Ba₂₄Pt₃Ti₂₀GeO₇₂ in P3m1, #156 | r²SCAN | volume: 13 Å^3/atom
BeO in P42/mnm, (100) surface | r²SCAN | E_surf: 1.0 J m-2
CaZn₂As₂ in P3̄m1, #164 | RPBE | energy of hydrogen adsorption with the revised Perdew–Burke–Ernzerhof (RPBE) functional: 1.03 eV
ZrCoGe in Pnma, #62, (1 1 2) facet | r²SCAN | electron work function: 4.1 eV
potassium sulfate in Pnma, #62, (0 1 0) facet | r²SCAN | E_surf: 0.3 J m-2
HfCu₂ in P6/mmm, #191 | r²SCAN | magnetic moment: 0.0 Bohr magnetons per atom
hafnium tungstate in C2/c, #15 | HSE06 | magnetic moment: 0.0 Bohr magnetons per atom
SiBr2Cl2 in C2/c, (100) surface | r2SCAN+rVV10 | ionization potential (IP): 7.5 eV
Nb2VC2 in R-3m, (0001) surface | r²SCAN | E_surf: 2.4 J m-2
Sc₅HfN₄ in C2/m, #12 | r²SCAN | enthalpy of formation: -1.7 eV atom⁻¹
Sc₅Te₆ in C2/m, #12, (1 3 1) facet | r²SCAN | electron work function: 3.6 eV
LaGaOS₂ in Pbcm, #57, (1 2 1) facet | r²SCAN | E_surf: 0.7 J m-2
Na₂Al₂O(BO₃)₂ in P3̄1c, #163 | r²SCAN | ρ_calc: 2.53 g/cm³ | energy above the lowest-energy combination of other phases: 12 meV/atom | E_coh: 5.97 eV atom⁻¹; vs expt.: density = 2.532 g/cm³ (trigonal, powder, calculated from X-ray cell, X-ray Rietveld refinement)
In₅As₃Se₃ in Cm, #8 | r2SCANh | magnetic moment: 0.0 Bohr magnetons per atom
TbNiGe₂ in Cmcm, #63 | revTPSS | volume: 17 Å^3/atom; vs expt.: volume = 17.06 Å³/atom (diffraction)
thiospinel magnesium thiochromite, (3 1 1) facet | the study of adsorption in HSE06+D4 (starting from r2SCAN+rVV10's structures) | adsorption energy E_ads of CO calculated using HSE06 with the D4 dispersion correction: -0.86 eV
Sr₈Al₇ in P2₁3, #198, (2 0 1) facet | r²SCAN | electron work function: 2.7 eV
L12 YIn₃ | r2SCAN+rVV10 | magnetic moment: 0.0 Bohr magnetons per atom
Li5Sn2 in R-3m | r²SCAN | enthalpy of formation: -0.4 eV atom⁻¹; vs expt.: formation enthalpy = -282 kJ/mol (δ)
CsGeTaS₅ in P1̄, #2 | HSE06 | calculated band gap: 1.8 eV; vs expt.: CsGeTaS5 (triclinic): band gap = 1.99 eV
alpha-Sr₂Cu(BO₃)₂, (2 0 1̄) facet | r2SCAN+U | E_surf: 0.8 J m-2
V₅Ge₃ in I4/mcm, #140, without spin polarization | r²SCAN | rigidity modulus: 111 GPa | modulus of elasticity: 279 GPa
CoIr₄ in R3̄m, #166 | r²SCAN | ρ_calc: 20.13 g/cm³ | energy above the lowest-energy combination of other phases: 26 meV/atom | E_coh: 6.62 eV atom⁻¹ | electronic DOS g(E_F): 0.90 per eV per atom
NbO(AsO₄) in P4/nmm, #129 | r²SCAN | magnetic moment: 0.0 Bohr magnetons per atom
Mg3ZnSe4 in P-43m | r²SCAN | shallow-donor binding energy in the hydrogenic effective-mass approximation: 55.0 meV | effective donor Bohr radius a_D: 17.8 Å | effective static dielectric constant seen by a point charge: 7.4
Cr3Si-type V₃Ge, (2 1 0) facet | r²SCAN | electron work function: 4.2 eV
CrNi₁₅Sb₄ in P2₁/m, #11, (0 0 1) facet, slab: large | r²SCAN | r²SCAN ΔE_ads(H): -0.81 eV | r²SCAN adsorption energy of CO: -2.229 eV | atomic hydrogen adsorption energy minus CO adsorption energy from the r²SCAN meta-GGA: 1.41 eV
Mg₂CdTeSe₂ in Cmc2₁, #36, (0 1 0) facet | r²SCAN | E_surf: 0.4 J m-2
Mo5Sb4 in I4/m | r2SCAN+rVV10 | rigidity modulus: 63 GPa | modulus of elasticity: 162 GPa
nevskite (bismuth monoselenide) | r2SCAN+D4 | bulk modulus: 33 GPa
Rh3AsSe7 in R3 | r2SCAN+rVV10 | enthalpy of formation: -0.5 eV atom⁻¹
NiSi₆₄ in R3̄m, #166, Fe_Si center | the study of a defect (r2SCAN, against HSE06's band edges) | ΔH_f of the defect at E_F = E_VBM + E_g/2 in its most favorable growth limit: 2.59 eV